The (12-31) facet of hexagonal Ru6Nb7B8 (P6/m) was studied in DFT-r2SCAN (remark: on (12−31), next to Nb and Ru), where its r²SCAN barrier height ΔE‡ for dissociating adsorbed H2O equals 0.31 eV, its r2SCAN final-state (FS) energy of H2O split into neighbouring adsorbates equals -2.45 eV and its transition-state (TS) energy for H2O splitting at the r2SCAN level equals -0.725 eV.

Within r2SCAN+U, a neutral oxygen-site vacancy in monoclinic Ti5Mn3Li4O16 (Cm) (under oxygen-rich conditions) is found to have a defect formation enthalpy ΔH_f of 3.21 eV.

orthorhombic ordered MnGa0.5Al0.5 (Pmmm) was studied in DFT-r2SCAN, where its maximum on-site magnetic moment equals 3.32 Bohr magnetons, its J_s equals 0.00 T, its absolute value of the spin polarization at E_F equals 0.00 % and its energetic preference for ferromagnetism over the lowest-lying alternative ordering equals -59 meV per magnetic atom.

Y2Fe14Ga3C2 (C2/m) was studied in DFT-r2SCAN, where its magnetic moment per atom equals 1.62 Bohr magnetons per atom.

kesterite SnCdCu2Se4 (I-4) was studied in r2SCAN+rVV10, where its magnetic moment per atom equals 0.00 Bohr magnetons per atom.

In experiments on TaYO4 (P2/c), the optical gap is 5.1 eV (at an unstated temperature, from absorption and luminescence, on a powder). M'-type TaYO4 was studied in DFT-HSE06, where its computed VBM–CBM gap equals 5.68 eV.

Within HSE06+D3, orthorhombic SnAg2Se2S (Cmc21) is found to have a computed direct gap E_g^dir of 0.97 eV, a computed E_g (with SOC) of 0.90 eV, a ρ_calc of 5.70 g cm⁻³ and a decomposition energy (negative if stable) of 49 meV per atom.

Within r2SCAN+rVV10, trigonal Hf6CO (P-31c) is found to have a ρ_calc of 13.03 g cm⁻³, a decomposition energy (negative if stable) of 44 meV per atom, a cohesive energy of 7.35 eV/atom and a total density of states (TDOS) at E_F of 0.22 per eV per atom.